When TiO2 [C2/m] is calculated with HSE06, the calculated E_g (direct) is 4.311 eV. Experiment gives TiO2 (anatase, I41/amd) a smallest direct gap of 3.98 eV (experiment quoted from earlier work).

We ran r2SCAN on CaZrZnGa [F-43m] and found that its calculated bandgap energy is 0.00 eV.

We ran r2SCAN on KIF2 [P6_3/mmc] and found that its lowest zone-centre optic mode frequency (negative when imaginary) is -33.43 cm^-1.

When CaFe2S4 [I4/m] is calculated with HSE06, the lowest zone-centre optic mode frequency (negative when imaginary) is -71.67 cm^-1.

When ScAg3As2O8 [C2/m] (P = 6 GPa) is calculated with HSE06, the calculated E_g (direct) is 2.929 eV.

We ran LDA on germanium-III (ε_biax = +1.5% in the (001) plane) and found that its calculated E_g (direct) is 0.271 eV.

When Zr5AlC2 [P-6m2] is calculated with PBEsol, the formation energy per atom is -0.60 eV/atom.

When ordered Zr0.5Ti0.5Al [P4/mmm] is calculated with LDA, the D(E) averaged from about 0.4 eV below to about 0.4 eV above E_F is 0.827 states/eV per atom.

When Ba2Ca4HfO8 [I4/mmm] is calculated with r²SCAN+rVV10 (remark: doubtful: the cell and its end members may not have kept one structure), the energy relative to the composition-weighted average of Ba6HfO8 and Ca6HfO8 in their Fm-3m forms is 154.0 meV atom⁻¹.

When CaMg2Sb2 [P-3m1] (P = 8 GPa) is calculated with GW (G0W0 from PBE), the calculated E_g (direct) is 2.081 eV.

We ran PBEsol on CoCu2In [P4/mmm] and found that its mean Fermi velocity ⟨v_F⟩ is 3.769 10⁵ m/s, its shear modulus (VRH average) is 67.72 GPa, its VRH-averaged elastic modulus E is 177.7 GPa, its single-crystal elastic constant C11 is 212.8 GPa, its single-crystal elastic constant C12 is 147.4 GPa and its single-crystal elastic constant C13 is 119.0 GPa.

We ran HSE06 on SrLaAu2P2 [P-3m1] (-3.6% uniaxial strain along [11-20], other dimensions held) and found that its D(E) averaged from about 0.2 eV below to about 0.2 eV above E_F is 0.296 states/eV per atom, its ΔE vs. the undeformed cell is 16.64 meV atom⁻¹ and its σ_uniaxial (tensile > 0) is -6.753 GPa.

When RuTiCN [Amm2] is calculated with PBEsol, the formation energy per atom is -0.37 eV/atom.

We ran SevenNet-l3i5 (machine-learned potential) on PdAuSb2 [P-3m1] and found that its volume is 22.7 Å³/atom.

We ran PET-MAD-S 1.6+D3(BJ) (machine-learned potential) on ZrSnPtS6 [P3m1] (+0.75% [11-20]/[1-100] shear strain) and found that its lowest zone-centre optic mode frequency (negative when imaginary) is 27.81 cm^-1.

We ran MACE-MPA-0+D3(BJ) (machine-learned potential) on Ba2LaRuO6 [P-1] (-0.5% biaxial strain in the (100) plane) (remark: not the ground state) and found that its ΔE vs. the undeformed cell is 0.070 meV atom⁻¹ and its average in-plane stress (tensile positive) is -0.205 GPa.